delafossite CuGaO₂ (R3̄m, No. 166) / GW (G₀W₀@r2SCAN) / calculated band gap: 2.45 eV [expt.: band gap 2.55 eV (powder, optical absorption)]
PdSe₂(001)/Ge(100) heterointerface / r2SCAN+rVV10 with HSE06 band edges / valence offset (film less substrate): -0.53 eV / conduction offset (film less substrate): -0.60 eV
R-3m GeSb2Te4(0001) on Pnma GeSe(001) / r2SCAN+rVV10 with HSE06 band edges (remark: this method missed its lab check) / valence offset (film less substrate): 0.11 eV / conduction offset (film less substrate): -1.09 eV
Rh₈PdPt₂ (C2/m, No. 12) / DFT-r2SCAN / field gradient's asymmetry (Pd): 0.75 / field gradient Vzz (Pt): -0.97 ×10²¹ V/m² / field gradient's asymmetry (Pt): 0.73
Sr₅Ga₆O₁₄ (P2₁/c, No. 14), Ga_Sr, Wyckoff position 4e at (0.16, 0.09, 0.47) / r2SCAN with HSE06 band edges / transition level below conduction band (+1/0): 1.58 eV
Ag₈AuF₆ (P3̄, No. 147) / DFT-r2SCAN / field gradient Vzz (Au): 1.98 ×10²¹ V/m² / field gradient's asymmetry (Au): 0.00 / quadrupole coupling size (Au): 26.2 MHz / highest NQR line (Au): 13.1 MHz
V3Cr2Ga (P4/mmm) / r2SCAN+SOC / orbital moments (spins along c, Cr): -0.006 μB / orbital moments (spins along a, Cr): -0.005 μB
Bi₂Ir₂O₇(100)/In₂O₃(100) / r2SCAN+rVV10 (remark: this method failed a lab check: work of separation) / work of separation: 1.18 J/m²
Ba₅Ta₂O₉(O₂) (C2/c, No. 15), electron transport / HSE06+SOC / Seebeck coefficient at 300 K (doping 1e+18 per cm³): -590 μV/K / Seebeck coefficient at 300 K (doping 1e+19 per cm³): -391 μV/K / Seebeck coefficient at 300 K (doping 1e+20 per cm³): -194 μV/K / Seebeck coefficient at 300 K (doping 1e+21 per cm³): -50 μV/K
a-Ge₁₂Sb₁₂Se₇₆ (at.%) / a learned potential / mean coordination: 2.376
SrSnO₃ (Imma, No. 74), V_Sn, growth conditions giving the lowest defect formation energy / r2SCAN with HSE06 band edges (remark: The perfect crystal gains by a distortion that a defect or a carrier set off in another calculation, so it is probably unstable at 0 K, and these numbers are for the undistorted form) / formation energy with Fermi level in mid gap: 6.42 eV
P63/mmc Pt2Si3(10-10) on I4mm Pb2ZrTiO6(110) [perovskite (100)] / r2SCAN+rVV10 with HSE06 band edges (remark: this method failed a lab check: a barrier's change between two metals on one substrate) / electron barrier: 0.79 eV